HSE06@PBE run on SnGeBi4Te8, sheet, +3% uniaxial strain in its plane, at right angles to a shortest lattice vector, other dimensions held finished: calculated min. direct gap = 1.186 eV
GGA-PBEsol run on Pb2ZrTiO6 in R3m finished: calculated min. direct gap = 2.726 eV
HSE03 run on Li6BiAs in #123 finished: calculated min. direct gap = 1.034 eV
GW (G₀W₀@PBEsol) run on cubic HfO2 in Fm-3m finished: calculated min. direct gap = 5.368 eV [expt.: HfO2 (phase not stated): smallest direct gap = 5.9 eV]
GGA-PBE run on Pb2SnS2Te in #44 (remark: doubtful: the gap is so narrow that the bands may be crossed or inverted) finished: calculated min. direct gap = 0.077 eV
GGA-PBE run on CaSrTi2O6 in #38 finished: calculated min. direct gap = 2.699 eV
GGA-PBE run on MgZn2S2Te in #44 finished: calculated min. direct gap = 1.227 eV
GGA-PBE run on HfSnSi2O8 in Immm finished: calculated min. direct gap = 2.600 eV
GW (G₀W₀@PBE) run on rutile TiO2, at a pressure of 12 GPa finished: calculated min. direct gap = 3.271 eV [expt.: TiO2 (rutile, P42/mnm) at ambient pressure: smallest direct gap = 3.2 eV]
GGA-PBE run on InGaScAlO6 in Cm finished: calculated min. direct gap = 2.771 eV
GGA-PBE run on Sn3GeO8 in #3, ε = +2% along [010], all other strain components zero finished: calculated min. direct gap = 0.378 eV
HSE06+D3(BJ) run on KScHf2O6 in #38 finished: calculated min. direct gap = 5.557 eV
r²SCAN run on Y3InAlN5 in Cm finished: calculated min. direct gap = 2.110 eV
HSE06@PBE run on PbB2SiO6 in #148, constrained to the PbB2GeO6 lattice finished: calculated min. direct gap = 6.027 eV
PBEsol+D3 run on BiSbSeTe2 in #8, (001)-plane biaxial strain: +4.5%, cell clamped out of plane finished: calculated min. direct gap = 0.361 eV
HSE06@PBE run on InGa3Al2N6 in Cm finished: calculated min. direct gap = 2.853 eV
HSE06@PBE run on SnSe in #63, -1% [100] uniaxial strain finished: calculated min. direct gap = 0.778 eV [expt.: unstrained SnSe (orthorhombic (GeS-type, Pnma)): smallest direct gap = 1.07 eV (single crystal, 20 K, photoreflectance)]
GGA-PBEsol run on InAlO3 in #155, +2.25% [1-100] uniaxial strain finished: calculated min. direct gap = 2.628 eV
PW91 run on cubic BaTiO3 in #221, (001) plane strained biaxially by +1.2% finished: calculated min. direct gap = 1.825 eV [expt.: unstrained BaTiO3 (Pm-3m): band gap = 3.41 eV (thermal gap from high-temperature equilibrium conductivity (above 600 C), conductivity minimum vs PO2)]
GGA-PBEsol run on Bi2GaInS6 in #187, +1.5% [0001] uniaxial strain finished: calculated min. direct gap = 0.836 eV
HSE run on ZnHgH3F in #38 finished: calculated min. direct gap = 2.748 eV
HSE06@PBE run on Mg2CdHgTe4 in #8 finished: calculated min. direct gap = 1.782 eV
HSE06@PBE run on cubic SrZrO3 in #221 finished: calculated min. direct gap = 5.540 eV
HSE06@PBE run on MgZnO2 in #65, (001)-plane biaxial strain: +1.6%, cell clamped out of plane finished: calculated min. direct gap = 3.600 eV [expt.: MgZnO2 (alloy, P63mc): band gap = 4.5 eV (film)]
HSE06@PBE run on trigonal SbI3 finished: calculated min. direct gap = 2.641 eV [expt.: band gap = 2.3 eV]
HSE run on CdHgZnSe3 in Imm2, on the lattice of CdHgZnS3 finished: calculated min. direct gap = 1.513 eV
PBE0@PBE run on Al5GaAs4Sb2 in P1 finished: calculated min. direct gap = 2.170 eV
HSE run on Zn3In2S6 in #156, +1.5% [1-100] uniaxial strain finished: calculated min. direct gap = 0.835 eV [expt.: unstrained Zn3In2S6 (P3m1): band gap = 2.8 eV (optical absorption)]
GW (G₀W₀@PBE) run on Cd2ZnS2Se in #156 finished: calculated min. direct gap = 1.187 eV
PBE+D4 run on InGa2AlAs4 in #160 finished: calculated min. direct gap = 0.168 eV
GGA-PBEsol run on GaVC2 in #186 finished: calculated min. direct gap = 0.774 eV
HSE run on BaSrTi2O6 in Amm2, on the lattice of BaSrHf2O6 finished: calculated min. direct gap = 4.222 eV [expt.: BaSrTi2O6 (alloy, Pm-3m): smallest direct gap = 3.96 eV (film, optical transmittance)]